We ran DD-PBE0 on the point defect In_Zn (site 4 of 6) in AgZn3GaS5 [P1, triclinic] (site fraction 1/12) and found that its calculated largest spacing between adjacent energy levels near the Fermi level is 1.633 eV, its calculated occupied-unoccupied gap is 0.610 eV, its total spin moment ms of the cell is 1 μ_B and its maximum spin magnetic moment on a single atom is 0.231 μ_B.
When the (11-20) surface plane of CaMgAu2 [R-3m, rhombohedral] (thickness t = 4.7 Å) is calculated with PET-OMAD-S (machine-learned potential), the surface energy is 0.7 J/m^2.
When Bi substituting for S in Ag3AsS4 [I-42m] (1 in 32) is calculated with SCAN+rVV10 (remark: doubtful), the calculated largest spacing between adjacent energy levels near the Fermi level is 0.302 eV.
When KLiCrO4 [I-4, tetragonal] is calculated with PBEsol, the V/N is 17 A^3/atom. As measured, KLiCrO4 (Pna21) has a volume of 15.01 Å³/atom (diffraction).
We ran r²SCAN on Ni2ZrGe2 [P4/nmm, tetragonal] and found that its density of electronic states g(E) within roughly 0.4 eV on either side of the Fermi level is 0.502 states/eV per atom.
When the point defect Bi_Y in Y2HfN3 [I4/mmm, tetragonal] (site fraction 1/10) is calculated with PBEsol, the substitution energy is 5.9 eV.
When LiAuS2 [C2/m, monoclinic] is calculated with r²SCAN, the formation energy per atom is -0.6 eV atom⁻¹.
When Ni8Si [I4/mmm, tetragonal] is calculated with MS-B86bl, the density of electronic states g(E) within roughly 0.4 eV on either side of the Fermi level is 0.937 states/eV per atom, the spin polarization near EF is -49.44 % and the maximum spin magnetic moment on a single atom is 0.506 μ_B.
When the (010) surface plane of Hf2TiMoN2 [Amm2, orthorhombic] (thickness t = 14.9 Å) is calculated with HISS (remark: doubtful: it includes the strain energy of another functional's geometry), the surface energy is 2.7 J/m^2.
When Sr5MgSn2O [Cm, monoclinic] is calculated with r²SCAN, the formation energy per atom is -1.1 eV atom⁻¹.
We ran HSE06 on the point defect As_Se in a sheet of TiSe2 (titanium diselenide) (site fraction 1/24) (remark: doubtful: it includes the strain energy of another functional's geometry) and found that its substitution energy is 1.7 eV.
When GaAl5As5Sb [Pm] is calculated with GW (G0W0 from r2SCAN), the calculated largest spacing between adjacent energy levels near the Fermi level is 1.478 eV and the calculated occupied-unoccupied gap is 1.478 eV.